Comparing methods with experiment: volume

### MnPd (Pm-3m)
| source | value | notes |
|---|---|---|
| PBE | 14.61 Å³/atom | calculated |
| PBE0 | 15.28 Å³/atom | calculated |
| r2SCAN | 14.73 Å³/atom | calculated |
| PBEsol | 13.84 Å³/atom | calculated |
| BLYP | 15.4 Å³/atom | calculated |
| LDA | 13.25 Å³/atom | calculated |
| LAK | 15.76 Å³/atom | calculated |
| HSE06 | 15.28 Å³/atom | calculated |
| expt. | 15.63 Å³/atom | diffraction |

### Rb2U3O8(IO3)4 (P-1)
| source | value | notes |
|---|---|---|
| r2SCAN | 17.31 Å³/atom | calculated |
| expt. | 16.90 Å³/atom | diffraction |

### Y2BeO4 (Pnma)
| source | value | notes |
|---|---|---|
| r2SCAN+rVV10 | 12.86 Å³/atom | calculated |
| PBEsol | 12.79 Å³/atom | calculated |
| r2SCAN | 12.98 Å³/atom | calculated |
| HSE06 | 12.96 Å³/atom | calculated |
| expt. | 12.98 Å³/atom | diffraction |

### Ni3TeO6 (R3)
| source | value | notes |
|---|---|---|
| PBEsol | 10.19 Å³/atom | calculated |
| revPBE | 10.93 Å³/atom | calculated |
| PBE0 | 10.37 Å³/atom | calculated |
| HSE06 | 10.38 Å³/atom | calculated |
| LDA | 9.83 Å³/atom | calculated |
| PBE | 10.67 Å³/atom | calculated |
| r2SCAN | 10.34 Å³/atom | calculated |
| AM05 | 10.21 Å³/atom | calculated |
| expt. | 10.37 Å³/atom | 292 K, diffraction |
| expt. | 10.34 Å³/atom | diffraction |